Simulation summary

[DFT-r2SCAN] Pt2TlIn (space group #59): volume = 21.1 Å³/atom
[DFT-r2SCAN] Ni6PtGa (space group Fm-3m): volume = 11.5 Å³/atom
[DFT-HSE06] BaHf3V8O24 (space group #2): volume = 14.6 Å³/atom
[r2SCAN+rVV10] Na2C2O4 (space group #2): volume = 11.7 Å³/atom; vs observed: Na2C2O4 (P21/c): volume = 11.92 Å³/atom (295 K, diffraction)
[r2SCAN+U] Ce15Cu2O32 (space group #139): volume = 13.2 Å³/atom
[r2SCAN+rVV10] LiLaYTiO5Cl (space group #129): volume = 13.8 Å³/atom
[DFT-r2SCAN] CaY2Be2P4ON10 (space group #7): volume = 10.8 Å³/atom
[DFT-r2SCAN] Na2Ta6C7 (space group R-3m): volume = 12.9 Å³/atom
[DFT-r2SCAN] NiPt6Ga2 (space group #12): volume = 14.6 Å³/atom
[r2SCANh] Li2Mo3Se4 (space group P1): volume = 18.6 Å³/atom
[DFT-PBEsol] ZnTeO4 (space group #83): volume = 14.0 Å³/atom
[DFT-r2SCAN] Ca2HfTiO6 (space group #146): volume = 12.1 Å³/atom
[r2SCAN+rVV10] Cd31RhTe24Se8 (space group #35): volume = 32.7 Å³/atom
[r2SCAN+rVV10] BaIn3AlTe7 (space group Pc): volume = 36.1 Å³/atom
[DFT-r2SCAN] AcMgSi (space group #129): volume = 26.5 Å³/atom
[DFT-r2SCAN] chalcopyrite CdGeAs2: volume = 25.3 Å³/atom